MnAu2 in I4/mmm by DFT-r2SCAN => magnetic moment 1.4 μB per atom; vs lab value: saturation moment per atom 1.16 μB (tetragonal, in a saturating field, field-induced ferromagnetic state, extrapolated to infinite field and 0 K, magnetization)
Co3Ni2Si10 in C2/m, -2% uniaxial strain along [100] by GFN1-xTB (tight binding) => volume 14 Å³ per atom
InAlSb$_{2}$ (indium aluminum antimonide) in P3m1, no. 156 by DFT-r2SCAN => hole mass (harmonic mean over directions) 0.143 m_e
SnSi$_{7}$C$_{8}$ in Cm, no. 8, sheared by +1.5% between the [001] and [010] axes by LAK => calculated band gap 2.3 eV
AuAg9InGe in Pm by DFT-PBEsol => mean distance from the Ge site to its 12 nearest neighbours 2.880 Å
MgZn3O4 in I-42m by GW (G0W0 from PBE) => calculated band gap 2.7 eV; vs lab value: Mg0.25Zn0.75O (alloy, wurtzite, P63mc): band gap 3.8 eV (film, 300 K, optical absorption)
W$_{3}$GaC (tungsten gallium carbide) in Pm$\bar{3}$m, no. 221 by DFT-PBEsol => volume 14 Å³ per atom
ScGa$_{3}$O$_{6}$ (scandium gallium oxide) in Cm, no. 8, (001) in-plane biaxial strain of +1.6% by GFN1-xTB (tight binding) => volume 11 Å³ per atom
VMoSSe3 in P3m1, No. 156 by DFT-PBE (remark: doubtful: it includes the strain energy of another functional's geometry) => formation energy -0.8 eV per atom
CdZnGa$_{4}$O$_{8}$ (cadmium zinc gallium oxide) in F$\bar{4}$3m, no. 216 by DFT (LDA) (remark: doubtful) => hole mass (harmonic mean over directions) 2.073 m_e
SnGe (tin germanide) in Pmna, no. 53, (001) in-plane biaxial strain of -0.5% by DFT-r2SCAN => longest distance from Sn to its first shell of neighbours 2.815 Å, strain normal to the (001) plane 0.432 %
In$_{2}$GaSb$_{3}$ (indium gallium antimonide) in Imm2, no. 44 by DFT (LDA) (remark: without LO-TO splitting) => highest zone-center phonon 211 cm⁻¹
Hf$_{2}$SSe$_{3}$ in P$\bar{3}$m1, no. 164, ordering with P$\bar{3}$m1 symmetry, 25% of pairs unlike by DFT-PBEsol (remark: doubtful: it includes the strain energy of another functional's geometry) => formation energy -1.5 eV per atom
InSnO$_{3}$Br in Pmmm, no. 47, (001) in-plane biaxial strain of +0.8% by MACE-MPA-0 (machine-learned potential) => volume 17 Å³ per atom
GaAs (gallium arsenide) in P6$_{3}$mc, no. 186, lattice parameters set to InAs values by PW91 => bulk modulus 17 GPa; vs lab value: unstrained GaAs (zincblende, F-43m): bulk modulus 77 GPa
GeSSe in P3m1, no. 156 by rev-vdW-DF2 => shear modulus (Hill average) 19.72 GPa, Young's modulus (Hill average) 50.26 GPa, elastic constant C11 118.3 GPa, elastic constant C12 44.02 GPa, elastic constant C13 15.90 GPa, elastic constant C33 30.39 GPa
MoReS$_{3}$Se in P3m1, no. 156 by DFT-PBEsol => magnetic moment 0.0 μB per atom
SnSi$_{4}$C$_{5}$ in P3m1, no. 156, ε_[1$\bar{1}$00] = -3%, uniaxial by PET-MAD-S 1.6 (machine-learned potential) => energy relative to the unstrained cell 12.18 meV/atom, uniaxial stress, positive in tension -11.50 GPa
MgZn5O6 in P3m1 by DFT-PBEsol => shear modulus (Hill average) 41.32 GPa, Young's modulus (Hill average) 112.9 GPa, elastic constant C11 201.1 GPa, elastic constant C12 119.9 GPa, elastic constant C13 104.7 GPa
Tl$_{3}$ClBr$_{2}$ in P$\bar{6}$m2, no. 187, (0001) in-plane biaxial strain of -1.2% by DFT-PBE (remark: without LO-TO splitting) => highest zone-center phonon 135 cm⁻¹
Ag-Sn compound Ag$_{3}$Sn$_{4}$ in I4/mmm, no. 139 by DFT-PBEsol => formation energy 0.0 eV per atom
HfSiTe, sheet, +1% biaxial strain in its plane by BLYP (remark: doubtful) => density of states within about 0.2 eV of the Fermi level 0.298 states/eV per atom
K$_{3}$Li$_{3}$PAs in R3m, no. 160, +1.6% biaxial strain parallel to (0001), zero out-of-plane strain by HSE06@PBE => calculated band gap 1.7 eV
Hf$_{4}$ZrW$_{3}$C$_{8}$ (hafnium zirconium tungsten carbide) in Cm, no. 8 by SevenNet-0 (machine-learned potential) (remark: without LO-TO splitting) => highest zone-center phonon 648 cm⁻¹
Mn-Pt-Ga compound Mn$_{2}$PtGa in Pmmm, no. 47, ε_[010] = -2%, uniaxial by DFT-PBEsol => magnetic moment 0.0 μB per atom
AsS in Fm$\bar{3}$m, no. 225 by DFT-PBE => volume 19 Å³ per atom; vs lab value: AsS (P21/c): volume 24.99 Å³/atom (293 K, diffraction)
Mg$_{2}$Zn$_{3}$O$_{5}$ (magnesium zinc oxide) in Imm2, no. 44, (001) in-plane biaxial strain of -1% by DFT-r2SCAN => lattice constant a 3.196 Å, lattice constant b 15.93 Å, lattice constant c 4.625 Å, density 4.582 g/cm³, mean distance to the nearest neighbour 1.964 Å, shortest distance from Mg to its first shell of neighbours 1.957 Å
PbAl$_{2}$TiO$_{6}$ (lead aluminum titanium oxide) in I$\bar{4}$2m, no. 121 by HSE03 => calculated smallest direct gap 2.072 eV
zinc-blende SiGe in F$\bar{4}$3m, no. 216 by DFT-r2SCAN (remark: without LO-TO splitting) => highest zone-center phonon 413 cm⁻¹; vs lab value: Si0.5Ge0.5 (diamond-type random alloy, Fd-3m): highest zone-centre phonon 490 cm⁻¹ (film, 300 K, Raman scattering)
NaBiTi$_{2}$O$_{6}$ (sodium bismuth titanium oxide) in I$\bar{4}$2m, no. 121 by SevenNet-0 (machine-learned potential) => volume 12 Å³ per atom
MnFe3 in Cmmm by MEAM (force field) => shear modulus (Hill average) 46.86 GPa, Young's modulus (Hill average) 128.3 GPa, Poisson's ratio (Hill average) 0.369, longitudinal speed of sound in a polycrystal 5.404 km/s, transverse speed of sound in a polycrystal 2.459 km/s, elastic Debye temperature 361.3 K
MgZnO2 in P3m1, -1% biaxial strain in the (0001) plane by DFT-PBEsol => calculated band gap 1.6 eV; vs lab value: Mg0.5Zn0.5O (alloy): band gap 4.5 eV (film, metastable solid solution)